Na<sub>3</sub>BSe<sub>2</sub>S [Cc]
functional: r2SCAN
mean atomic volume: 22.5 Å³/atom

Nb<sub>3</sub>Hf<sub>2</sub> [Fmmm]
functional: PET-MAD-S 1.6 (machine-learned potential)
mean atomic volume: 19.6 Å³/atom

rock-salt YN [Fm-3m]
functional: PBE
mean atomic volume: 14.7 Å³/atom
lab value: volume 14.65 Å³/atom (diffraction)

ThB<sub>6</sub> (thorium hexaboride) [Pm-3m]
functional: r²SCAN+D4
mean atomic volume: 9.8 Å³/atom
lab value: volume 9.80 Å³/atom (diffraction)

InSc<sub>3</sub>Y<sub>2</sub>N<sub>6</sub> [Cm]
functional: PBE
mean atomic volume: 12.9 Å³/atom

ZrTiSi2O8 [P3]
functional: rigid-ion Morse (force field)
mean atomic volume: 20.0 Å³/atom

LiBaB3S6 [Cc]
functional: PBE+D3
mean atomic volume: 22.0 Å³/atom
lab value: volume 22.00 Å³/atom (diffraction)

CrWO<sub>6</sub> [Amm2]
functional: PBEsol
remark: doubtful
mean atomic volume: 13.4 Å³/atom

TaNbO<sub>4</sub> [Cm]
functional: LDA
mean atomic volume: 11.7 Å³/atom

InAl<sub>3</sub>Ga<sub>4</sub>O<sub>12</sub> [R3]
functional: PBE
mean atomic volume: 9.9 Å³/atom

Ge<sub>2</sub>ZrTiO<sub>8</sub> [C222]
functional: SevenNet-l3i5 (machine-learned potential)
mean atomic volume: 12.2 Å³/atom

spinel Ti<sub>2</sub>LiS<sub>4</sub>
functional: r2SCAN
remark: doubtful
mean atomic volume: 18.6 Å³/atom